Simulation summary

tetragonal ZrHfO₄ (I4₁/a, No. 88), nitrogen substituting for oxygen, with 6.25% nitrogen by PBEsol => net spin moment of the cell 1 μB, largest spin moment on one atom 0.595 μB
orthorhombic Ti₆CN₅ (Cmmm, No. 65) by r2SCAN => formation energy -1.82 eV/atom
In (Im-3m) by rSCAN => density of states within about 0.4 eV of the Fermi level 0.461 states/eV per atom, Drude plasma energy (mean over directions) 10.28 eV, resistivity times mean free path, ρλ (mean over directions) 7.354 10⁻¹⁶ Ω m² [experiment: In (I4/mmm): plasma energy 10.9 eV (unrestricted Drude plus two-Lorentz fit)]
Nb2W3 (C2/m) by SevenNet-0 (machine-learned potential) => formation energy -0.15 eV/atom
orthorhombic TiHf₂C₃ (Cmmm, No. 65) by PBE => density of states within about 0.4 eV of the Fermi level 0.141 states/eV per atom
ZnSb2O4 (P42/mbc) by revPBE => computed widest gap near the Fermi level 2.725 eV, computed gap between filled and empty levels 2.725 eV
(010)-oriented chalcostibite-type CuSbSe₂ surface, thickness t = 4.0 Å by PBE => electron affinity 4.45 eV [experiment: CuSbSe2 (Pnma): electron affinity 3.84 eV (hydrazine solution-processed film, from valence band edge plus gap)]
Cr2SbBr2I (Pmm2) by LDA (remark: doubtful) => density of states within about 0.2 eV of the Fermi level 0.546 states/eV per atom
Pt3Cd (Pm-3m), Ga substituting for Cd, 1 in 8 by r2SCAN => density of states within about 0.4 eV of the Fermi level 0.773 states/eV per atom
(100)-oriented tetragonal NiCoTiSi₆ surface (I4mm, No. 107), thickness t = 3.6 Å by LDA (remark: doubtful) => density of states within about 0.2 eV of the Fermi level 0.319 states/eV per atom
orthorhombic Mo₂WTaP₄ (Amm2, No. 38), neutral vacant phosphorus site (next to 3 Mo, 2 Ta and 1 W), vs. pure elements, 24 atoms/cell by PBEsol => formation energy 3.47 eV
PbCdHgSn2S5 (I4mm) by PET-OMat-S (machine-learned potential) => highest zone-centre vibration of the computed cell 247.9 cm⁻¹